Calculated properties

Within r2SCAN meta-GGA, MnLaSbO6 (P312) is found to have a formation energy of -2.43 eV per atom.

Within r2SCAN meta-GGA, the (111) surface of Mo5B6 (Cmmm) is found to have a work function of 4.76 eV.

Within r2SCAN meta-GGA, Sr2CaMoO6 (P21/c) is found to have a formation energy of -2.93 eV per atom.

Within HSE06 hybrid DFT, MgZnTe2 (P-4m2) is found to have a theoretical least direct gap of 2.55 eV.

Within r2SCAN meta-GGA, LaCaGe2 (Amm2) is found to have a bulk modulus of 60 GPa.

Within r2SCAN meta-GGA, La2TcN3 (Immm) (no spin) is found to have a bulk modulus of 161 GPa.

Within r2SCAN meta-GGA, Tb2PtGe3 (P6/mmm) (remark: 4f moments left out) is found to have a net magnetic moment of 0.00 μB per atom.

silicon phosphide (P63/mmc) was studied in r²SCAN+rVV10, where its net magnetic moment equals 0.00 μB per atom.

Sn2MnHo (Pbam) was studied in r2SCAN meta-GGA, where its bulk modulus equals 67 GPa.

MgBeSi2P4 (I-4) was studied in AFQMC on cohesion (with the RPA's size correction), where its cohesive energy by AFQMC equals 4.03 eV per atom and its share of the cohesive energy that comes from correlation equals 41 %.

CdBaS2 (Pnma) was studied in HSE06 hybrid DFT, where its theoretical least direct gap equals 2.64 eV.

In experiments on MgSb2O6 (P42/mnm), the optical gap is 4.3 eV (powder, optical). Within HSE06 hybrid DFT, trirutile magnesium antimonate is found to have a theoretical least direct gap of 3.20 eV.

The (100) surface of SrAl4O7 (C2/c) was studied in r2SCAN meta-GGA, where its surface energy equals 1.24 J/m².

Within r2SCAN meta-GGA, the (11-20) ZnMg2As2 surface (P3m1) is found to have a surface energy of 0.76 J/m².

the (011) AlFe3Na4O8 surface (P1) was studied in r2SCAN meta-GGA (remark: may be polar), where its surface energy equals 1.09 J/m².

Rh5BaAs3 (Cmcm) was studied in r2SCAN meta-GGA, where its formation energy equals -0.68 eV per atom.